DFT results

Formula & Space group & Functional & Band gap by r2SCANh [eV] & Excess of the least direct gap over the band gap by r2SCANh [eV] & expt. \\
\hline
monoclinic Cr1 K1 S4 Sn1 & No. 6 & r2SCANh & 2.04 & 0.35 & - \\
monoclinic Fe1 Li4 Sb2 & No. 8 & r2SCANh & 0.99 & 0.32 & - \\
CrSBr & Pmmn & r2SCANh & 1.73 & 0.00 & optical gap = 1.34 eV (295 K, exciton resonance from polarised reflectance) \\